DFT results

Crystal	Symmetry	Method	Bulk modulus [GPa]	observed
SrNiGa3	I4mm, tetragonal	DFT (r2SCAN)	72	-
Ca2CoNi2As3	Immm, orthorhombic	DFT (r2SCAN)	90	-
Nb2Co4P3	P-62m	DFT (r2SCAN)	245	-
Ni16Sn15MoO48	P1, triclinic	r2SCAN+U	183	-
ordered SiTe0.875Se0.125	R3m, rhombohedral	r2SCAN+rVV10	41	-
Sr2Mn2O5	Pbam, orthorhombic	DFT (r2SCAN)	123	-
PbLu2O2	I4/mmm, tetragonal	DFT (r2SCAN)	71	-
SrMg4Zn	Pmma, orthorhombic	DFT (r2SCAN)	34	-
Ru2Ge	Pnma, orthorhombic	DFT (r2SCAN)	255	-
LuCuS2	P3m1, trigonal	DFT (r2SCAN)	84	-
Ba2GdMoO6	C2/m, monoclinic	r2SCAN+U	140	-
Pr6SiP4	Cmcm, orthorhombic	r2SCAN+rVV10	71	-
Cs2WO4	C2/m, monoclinic	r2SCAN+rVV10	26	-
ScNbO4	C2/c, monoclinic	DFT (r2SCAN)	166	-
zinc-blende InP	F-43m, cubic	DFT (r2SCAN)	69	bulk modulus = 71.1 GPa (zincblende, 300 K, derived from measured elastic constants, ultrasonic wave velocity)
Pt3Ge2	Cmcm, orthorhombic	DFT (r2SCAN)	188	-
BaIn2Al2	I4/mmm, tetragonal	r2SCAN+rVV10	50	-
zircon-type ScVO4	-	r2SCAN+U	165	bulk modulus = 178 GPa (zircon, 300 K, high-pressure powder XRD)
Nb5Pd2	I4/mmm	r2SCAN+rVV10	192	-
Mg2PtGe2	C2/m, monoclinic	DFT (r2SCAN)	90	-
CuZr7O16	P1, triclinic	DFT (r2SCAN)	177	-
LiZrGe	P4/nmm, tetragonal	DFT (r2SCAN)	81	-
Co4Au5	I4/mmm	DFT (r2SCAN)	156	-
CuAlSnSe4	I-4, tetragonal	DFT (r2SCAN)	39	-
SrTiGeO5	P21/c, monoclinic	r2SCAN+rVV10	120	-
Ba3PbTe4	Pmmm, orthorhombic	r2SCAN+rVV10	35	-
Gd2SBr2	R-3m, rhombohedral	r2SCAN+rVV10	33	-
Ru2B3	P63/mmc, hexagonal	DFT (r2SCAN)	316	-
TiMoC2	R-3m, rhombohedral	DFT-PBEsol	318	-
1T-TiSe2	-	r2SCAN+D4	33	-
VIn31P32	P-43m, cubic	r2SCAN+rVV10	71	-
Fe5Al3B2	P4/mbm, tetragonal	DFT (r2SCAN)	153	-